Calculated properties

r²SCAN run on Ca2Rh5B4 (Fmmm) finished: volume = 13.6 Å³ per atom [experiment: volume = 13.54 Å³/atom (diffraction)]
HSE run on Cs2KInP2 (cesium potassium indium phosphide) (Ibam) finished: calculated least direct gap = 1.70 eV, density = 3.80 g/cm³, energy above competing phases = -34 meV/atom
r²SCAN run on U-Ir-Be compound UIr2Be2 (I4/mmm) finished: net magnetic moment = 0.46 μB per atom
r²SCAN run on ClCr2CuSe3 (P41) finished: net magnetic moment = 0.86 μB per atom [experiment: ClCr2CuSe3 (spinel, Fd-3m): saturation moment per atom = 0.629 μB]
r²SCAN run on GdPd7B2 (Fm-3m) finished: volume = 14.9 Å³ per atom
GGA-PBE run on ordered Cs0.5K0.5I0.5Br0.5 (Pmma) finished: density = 2.66 g/cm³, cohesive energy = 2.67 eV/atom
PBEsol, harmonic run on Li4Ti3O8 (F222) finished: lowest optical phonon at Γ (negative if imaginary) by PBEsol = -105 cm⁻¹, highest phonon at Γ without the LO shift by PBEsol = 706 cm⁻¹, lowest phonon among the waves that double the cell (negative if imaginary) by PBEsol = -100 cm⁻¹, most imaginary phonon (negative, or 0 if there is none) by PBEsol = -105 cm⁻¹, top of the phonon spectrum by PBEsol = 766 cm⁻¹
HSE run on KLiBeF4 (potassium lithium beryllium fluoride) (P63) finished: calculated band gap = 9.29 eV
r²SCAN run on La2Ni3As4 (lanthanum nickel arsenide) (C222) finished: volume = 18.7 Å³ per atom
r²SCAN+rVV10 run on Cs2KAlAs2 (cesium potassium aluminum arsenide) (Pccm) finished: density = 3.96 g/cm³, energy above competing phases = -22 meV/atom, cohesive energy = 2.76 eV/atom
GGA-PBE run on RhRuS3 (rhodium ruthenium sulfide) (R32) finished: calculated band gap = 0.06 eV
r²SCAN run on KLiMnSe2 (potassium lithium manganese selenide) (I-4m2) finished: magnetisation μ0M in r2SCAN = 0.00 T